First-principles data

Compound	Space group	System	Theory	Result	experiment
TaPdPt2	Pmmn	-	r2SCAN meta-GGA	volume 15.4 Å³/atom	-
K2AuSb	Cmcm	-	DFT (PBEsol)	computed E_g 0.90 eV	-
ThBiSb	I4/mmm	-	r2SCAN meta-GGA	volumetric mass density 9.97 g/cm³; decomposition energy ΔE_d (compound minus competing phases) 16 meV atom⁻¹; E_coh 4.40 eV/atom; density of states at the Fermi energy 0.30 per eV per atom	-
LiSrBi2I	P4/nmm	-	r2SCAN+rVV10, for the best-conducting or the mean polarisation	lowest plasmon energy for the most conductive or the average polarisation 14.21 eV	-
NbOI3	C2	-	rev-vdW-DF2	volumetric mass density 5.25 g/cm³; decomposition energy ΔE_d (compound minus competing phases) -4 meV atom⁻¹	-
half-Heusler LiAuSb	-	-	r2SCAN meta-GGA	smallest principal plasma frequency ħω_p 6.34 eV; solar absorption efficiency of a flat surface 35 %; plasmonic FOM (−Re ε/Im ε) at 633 nm 2.00; reflectivity at 633 nm 74 %; visible light transmission (VLT) at 10 nm film thickness 74 %	-
Zn2F5	Immm	-	r2SCAN+rVV10	volume 12.4 Å³/atom	-
anti-CdI2-type Ag2O	-	-	r2SCAN meta-GGA	enthalpy of formation -0.05 eV/atom	Ag2O (Pn-3m): formation enthalpy -31.05 kJ/mol (298.15 K)
xenotime-type LuPO4	-	-	a calculation of effective masses (r2SCAN on HSE06's structure, without spin-orbit coupling)	m_h* along the lightest direction 2.63 m_0; largest principal effective mass of holes 8.72 m_0; energy separation to the next band at the valence band maximum 0.37 eV; minimum energy separation to the next conduction band for states near the CBM 0.42 eV; minimum VB1–VB2 splitting over states near the VBM 0.02 eV	-
Li3NbSe4	Pmn21	-	r2SCAN+rVV10	computed E_g 2.29 eV	-
Bi2CdHfO6	Pc	-	HSE06 hybrid DFT	enthalpy of formation -1.82 eV/atom	-
Pt2InAl	I4/mcm	wavelength: 633, thickness: 10	PBE, from the optical spectrum	plasma frequency of the conduction electrons 6.33 eV	-
NiAsP7	C2/m	-	Slack's formula on r2SCAN+rVV10's elastic constants	Slack-model lattice thermal conductivity κ_L at 300 K 8.3 W/m·K	-
YPtN	F-43m	-	r2SCAN+D4	volumetric mass density 10.54 g/cm³; decomposition energy ΔE_d (compound minus competing phases) 841 meV atom⁻¹; density of states at the Fermi energy 0.24 per eV per atom	-
CaPbBr4	P21/c	-	rev-vdW-DF2	volumetric mass density 4.55 g/cm³; decomposition energy ΔE_d (compound minus competing phases) 27 meV atom⁻¹	-
NbSe2Br2	C2/m	-	an optimally tuned hybrid with spin-orbit coupling	computed E_g 1.67 eV	-
NaLiSiS3	Cc	-	r2SCAN meta-GGA	computed smallest direct gap 3.69 eV	-
Ba3Au2O6	C2/m	-	r2SCAN meta-GGA	magnetic moment 0.00 μB/atom	-
BaNb2O5	I-4m2	-	r2SCAN meta-GGA	magnetic moment 0.00 μB/atom	-
LiCrF6	R-3	-	r2SCAN+U	enthalpy of formation -2.56 eV/atom	-
CuCd2InSe4	I-42m	-	r2SCAN+rVV10, averaged at 300 K	⟨m_h*⟩ 0.94 m_0	-
CoNi2Be2Si2	R-3m	-	r2SCAN meta-GGA	electrical resistivity of a square nanowire 8 nm wide at 300 K (r2SCAN) 20.4 μΩ-cm	-
alpha-YSF	P4/nmm	-	optB86b-vdW	volumetric mass density 4.82 g/cm³; decomposition energy ΔE_d (compound minus competing phases) -34 meV atom⁻¹	density 4.79 g/cm³ (tetragonal PbFCl type, X-ray density)
KNa(N3)2	Cmme	-	r2SCAN meta-GGA	high-frequency dielectric constant 2.58; lowest optical phonon frequency 46 cm-1; max. Gamma-point phonon frequency (incl. LO/TO splitting) 2186 cm-1; dielectric factor 1/ε∞ − 1/ε0 in the Fröhlich coupling 0.251	-
Ag2S	Pca21	-	r2SCAN meta-GGA	enthalpy of formation -0.13 eV/atom	Ag2S (α): formation enthalpy -32 kJ/mol (298 K)
Ba5Tl2In3Pb	P-6m2	-	r2SCAN meta-GGA	enthalpy of formation -0.60 eV/atom	-
Tb2Mg3Si3O12	Iba2	-	r2SCAN meta-GGA	high-frequency dielectric constant 3.18; lowest optical phonon frequency 88 cm-1; max. Gamma-point phonon frequency (incl. LO/TO splitting) 1021 cm-1; Reststrahlen band width (Re ε < 0) within 770–1250 cm⁻¹ 41 cm-1	-
SrBi	Pm-3m	wavelength: 633, thickness: 10	r2SCAN meta-GGA	a* (+ red, − green) 8; yellowness (b*) 46; C*_ab 47; solar absorption efficiency of a flat surface 34 %; light transmittance τ_v for a 10-nm-thick layer 74 %; hyperbolic bandwidth 0.00 eV	-
Ba2MgH6	P-3m1	-	r2SCAN meta-GGA	minimum directional electron effective mass 0.21 m_0; m*_e along the heaviest axis 0.80 m_0; electron DOS mass 0.84 m_0; CB to CB+1 separation ΔE at the CBM k-point 1.08 eV; minimum energy separation to the next conduction band for states near the CBM 0.92 eV; m_h* along the lightest direction 0.58 m_0	-
CaCo2Si2	I4/mmm	-	phonons alone in r2SCAN, at 300 K	electron mean free path λ at 300 K (r2SCAN) 14.6 nm	-
Na2HgO2	I4/mmm	-	r2SCAN+rVV10	volume 14.9 Å³/atom	volume 15.49 Å³/atom (diffraction)
LiGdReH6	R3m	-	r2SCAN meta-GGA	enthalpy of formation -0.37 eV/atom	-